Calculated properties

HSE06+D3 run on Ge6Sb3As (Pm) finished: calculated direct gap E_g^dir = 1.09 eV, density = 5.72 g/cc, ΔE vs. competing phases = 93 meV/atom
r²SCANh run on Mg2Ti3O8 (C2/m) finished: calculated direct gap E_g^dir = 4.12 eV, density = 3.75 g/cc, ΔE vs. competing phases = 61 meV/atom
HSE06+D3 run on WSe2 (R3m) finished: calculated direct gap E_g^dir = 2.26 eV, calculated E_g^SOC = 1.09 eV, density = 9.97 g/cc, ΔE vs. competing phases = -634 meV/atom [measured: WSe2 (2H, P63/mmc): smallest direct gap = 1.71 eV (77 K, A exciton transition energy, exciton binding not added), band gap = 1.3 eV (time-resolved ARPES); WSe2 (hexagonal, P63/mmc): density = 9 g/cm³]
HSE06 hybrid DFT run on DyNaS2 (R-3m) (remark: 4f levels left out) finished: calculated direct gap E_g^dir = 4.06 eV
r²SCAN+rVV10 run on TaHgLiS4 (I-4) finished: calculated direct gap E_g^dir = 1.78 eV
HSE06 hybrid DFT run on calcite lutetium borate (R-3c) finished: calculated direct gap E_g^dir = 7.35 eV, calculated E_g^SOC = 6.98 eV
HSE06 hybrid DFT run on InAlTe2 (R3m) finished: calculated direct gap E_g^dir = 1.70 eV
HSE06 hybrid DFT run on CdK2GeSe4 (Pca21) finished: calculated direct gap E_g^dir = 2.50 eV
HSE06 hybrid DFT run on W6MgO12 (R-3) finished: calculated direct gap E_g^dir = 2.17 eV
HSE06 hybrid DFT run on In8Te12S3 (C2/c) finished: calculated direct gap E_g^dir = 1.64 eV, calculated E_g^SOC = 1.55 eV
HSE06 hybrid DFT run on SnIn2MgP4 (I-42m) finished: calculated direct gap E_g^dir = 1.81 eV
HSE06 hybrid DFT run on InPtSe3 (P-3m1) finished: calculated direct gap E_g^dir = 1.03 eV
HSE06 hybrid DFT run on Mg3H4O (R-3m) finished: calculated direct gap E_g^dir = 5.40 eV
HSE06 hybrid DFT run on NiRaO3 (P63/mmc) finished: calculated direct gap E_g^dir = 3.27 eV
HSE06 hybrid DFT run on FePaSb (F-43m) finished: calculated direct gap E_g^dir = 0.69 eV
r²SCAN+U run on V2ZnK2O7 (P-421m) finished: calculated direct gap E_g^dir = 3.58 eV
HSE06 hybrid DFT run on Sr3MoO6 (P1) finished: calculated direct gap E_g^dir = 3.67 eV
HSE06 hybrid DFT run on Al2MgSiP4 (I-4) finished: calculated direct gap E_g^dir = 2.06 eV
HSEsol run on tin monosulfide (Pnma) finished: calculated direct gap E_g^dir = 1.32 eV, density = 5.27 g/cc, ΔE vs. competing phases = -84 meV/atom [measured: smallest direct gap = 1.3 eV (orthorhombic, approximate), density = 5.19 g/cm³ (GeS type, X-ray density, X-ray diffraction)]
r²SCAN0 run on YLuRbSbO6 (C2) finished: calculated direct gap E_g^dir = 6.08 eV, density = 5.82 g/cc, ΔE vs. competing phases = 62 meV/atom
HSE06 hybrid DFT run on alpha-zinc metaphosphate (C2/c) finished: calculated direct gap E_g^dir = 7.07 eV, density = 3.55 g/cc, ΔE vs. competing phases = 10 meV/atom [measured: ZnP2O6 (amorphous): density = 2.88 g/cm³ (melt-quenched glass)]
HSE06 hybrid DFT run on Au3Ag3Ge10P12 (R3m) finished: calculated direct gap E_g^dir = 0.91 eV
r²SCAN+U run on Ni7Sr9O21 (R-3c) finished: calculated direct gap E_g^dir = 1.55 eV
HSE06 hybrid DFT run on ZnY2S4 (Fd-3m) finished: calculated direct gap E_g^dir = 1.62 eV, calculated E_g^SOC = 1.58 eV
PBE0 run on romarchite (tin monoxide) finished: calculated direct gap E_g^dir = 3.34 eV, density = 6.16 g/cc, ΔE vs. competing phases = 49 meV/atom [measured: smallest direct gap = 2.5 eV, density = 6.45 g/cm³ (tP4)]
HSE06 hybrid DFT run on Ta3YO9 (P21/m) finished: calculated direct gap E_g^dir = 5.09 eV
r2SCAN meta-GGA run on AlIn3LiGeSb3 (Cm) finished: calculated direct gap E_g^dir = 0.47 eV
HSE06 hybrid DFT run on VBiCa2O6 (Cmc21) finished: calculated direct gap E_g^dir = 4.21 eV
HSE06 hybrid DFT run on BiTlS4 (Pcca) finished: calculated direct gap E_g^dir = 1.51 eV
HSE06+D3 run on AlTeBr (Pbca) finished: calculated direct gap E_g^dir = 3.94 eV, density = 4.16 g/cc, ΔE vs. competing phases = 13 meV/atom
HSE06 hybrid DFT run on TaAuAgCsTe4 (Ama2) finished: calculated direct gap E_g^dir = 1.88 eV, calculated E_g^SOC = 1.76 eV
HSE06 hybrid DFT run on Ag3Ge5As6 (I-43m) finished: calculated direct gap E_g^dir = 0.97 eV, density = 6.11 g/cc, ΔE vs. competing phases = 10 meV/atom